Calculated properties

1. NaOsO₃ [Pnma]: HSEsol lattice constant a 5.333 Å, lattice constant b 7.507 Å, lattice constant c 5.278 Å [observed: a = 5.338, b = 5.383, c = 7.582 Å (orthorhombic perovskite, single crystal, Pbnm setting, single-crystal XRD, on the paper's own axes)]
2. 1T-TiS2 [P-3m1]: r2SCAN+rVV10 lattice constant a 3.411 Å, lattice constant c 5.740 Å [observed: a = 3.408, c = 5.701 Å (CdI2 type)]
3. Ba₃Ho₂P₄S₁₆ [Pbcn]: DFT (r2SCAN) volume 25.2 Å³ per atom [observed: volume 24.58 Å³/atom (293 K, diffraction)]
4. gamma-CsPbI3 [Pnma]: DFT (LDA) computed least direct gap 1.56 eV
5. C15 CePt₂: r2SCANh lattice constant a 7.761 Å [observed: a = 7.723 Å (C15 Cu2Mg type)]
6. CsInTe₂ [C2/c], structure from r2SCAN with the rVV10 vdW correction: DD-RSH-CAM with spin-orbit coupling computed band gap 2.67 eV [observed: CsInTe2 (I4/mcm): band gap 2.16 eV]
7. WAl₄ [Cm]: LAK volume 15.9 Å³ per atom
8. Re₃B [Cmcm]: PBE0 lattice constant a 2.885 Å, lattice constant b 9.286 Å, lattice constant c 7.277 Å [observed: a = 2.89, b = 9.313, c = 7.258 Å (diffraction, on the paper's own axes)]
9. D022 NbAl₃ [I4/mmm]: optB86b-vdW volume 15.9 Å³ per atom
10. tetragonal Na₃PS₄: HSEsol computed band gap 3.31 eV [observed: band gap 4.05 eV (powder, UV-vis diffuse reflectance)]
11. B2 TmAu: optB88-vdW lattice constant a 3.538 Å [observed: a = 3.516 Å (CsCl type, 298 K)]
12. BaHo₂ZnO₅ [Pnma]: r2SCANh lattice constant a 12.248 Å, lattice constant b 5.670 Å, lattice constant c 7.014 Å [observed: a = 7.071, b = 12.342, c = 5.712 Å (orthorhombic green phase (BaY2CuO5 type), (Pbnm setting, x-ray powder Rietveld refinement, on the paper's own axes)]